First-principles data

| Compound | Space group | Theory | Remark | Result | experiment |
|---|---|---|---|---|---|
| Cd₂Zn₂SSe₂Te | P1, #1 | Stillinger-Weber (force field) | - | incompressibility 63 GPa | - |
| Au₃PdHf₂ | P4mm, #99 | PET-OMAD-S (machine-learned potential) | - | E_form -0.71 eV per atom | - |
| InNb₈ | Fmmm, #69 | PBEsol | - | mean density of states in a window of roughly ±0.2 eV centred on E_F 0.975 states/eV per atom; VRH shear modulus G 54.29 GPa; Hill Young's modulus E_H 147.6 GPa; Poisson's ratio (Voigt–Reuss–Hill average) 0.359; aggregate compressional wave velocity V_P 5.283 km s⁻¹; polycrystalline transverse sound velocity 2.476 km s⁻¹ | - |
| HgP₂ | Pna2₁, #33 | DD-RSH-CAM | - | calculated band gap E_g 1.80 eV | - |
| NaCl-type lithium bromide | - | r2SCAN | - | volume per atom 20.8 A^3/atom | volume = 20.81 Å³/atom (diffraction) |
| Sn₂Sc | Cmcm, #63 | HSEsol | without LO-TO splitting | maximum zone-center phonon frequency (no LO-TO splitting) 232 cm^-1 | - |
| Cu₂RuAl₃Co₂ | I4mm, #107 | LDA | doubtful: it includes the strain energy of another functional's geometry | E_form -0.24 eV per atom | - |
| SnAu | I4/mmm, #139 | SG4 | - | volume per atom 22.3 A^3/atom | SnAu (P63/mmc): volume = 22.35 Å³/atom (diffraction) |